DFT results

B3LYP run on B2 ScAl (space group Pm-3m) finished: formation energy = -0.5 eV/atom
r2SCAN run on Na2In2GeS6 (space group Cc, monoclinic) finished: cohesive energy = 3.52 eV per atom
PBEsol run on RbAg2SbS4 (space group P3_221, trigonal) finished: lattice constant a = 6.592 Å, lattice constant c = 16.530 Å; vs experiment: a = 6.63, c = 16.7 Å (crystal structure determination)
r2SCAN with spin-orbit coupling run on AgGaTe2 (space group I-42d), on the r2SCAN+rVV10 structure (remark: by independent particles and with the shift to HSE06's gap, at long wavelengths) finished: refractive index = 3.05, birefringence = 9.4e-05; vs experiment: refractive index 3.3 (chalcopyrite), size of the birefringence 0.038 (at 1300 nm)
optB86b-vdW run on full-Heusler Ni2NbGa finished: volume = 13 Å³/atom
CAM-B3LYP run on CsGdCdSe3 (space group Cmcm), on the r2SCAN+rVV10 structure finished: computed least direct gap = 5.70 eV; vs experiment: band gap 2.54 eV (single crystal, (001) face)
PBE run on CsNO3 (space group P31) finished: computed least direct gap = 3.38 eV
BLYP run on hcp Mg (space group P63/mmc) finished: bulk modulus = 31 GPa; vs experiment: bulk modulus 35.6 GPa (hcp, 298 K, annealed)
r2SCAN+D3 run on calcite-type MnCO3 (remark: D3 may have made this false) finished: lattice constant a = 4.763 Å, lattice constant c = 15.475 Å; vs experiment: a = 4.777, c = 15.664 Å (calcite type (rhodochrosite), 299 K, X-ray diffraction)
optB88-vdW run on Cs2TeI6 (space group Fm-3m) finished: volume = 45 Å³/atom
revPBE run on hcp Gd finished: net magnetic moment = 7.7 μB/atom; vs experiment: saturation moment per atom 7.63 μB (low-temperature saturation magnetization)
optB88-vdW run on tiemannite (HgSe) (remark: without LO-TO splitting) finished: highest zone-center phonon frequency = 115 cm-1; vs experiment: highest zone-centre phonon 133 cm⁻¹ (90 K, Raman scattering)